Simulation summary

crystal; space group; method; volume [Å³/atom]; observed
Co₃Ta; #139; EAM (force field); 12.3; Co3Ta (Pm-3m): volume = 12.36 Å³/atom (diffraction)
Be₂MgTe₃; #9; HSE06; 25.7; -
DyLiRbCsBr₆; #47; PBEsol; 32.7; -
Tl₃Cs₂I₂Br₃; #12; HSE06; 46.5; -
CuCo₅; #187; r2SCAN; 10.8; -
InGa3Te2S2; Cm; HSE06+D3; 27.3; -
Ir3ZnGa2; P4/mmm; r2SCAN; 13.7; -
honeycomb lithium iridate; -; SevenNet-l3i5 (machine-learned potential); 9.4; -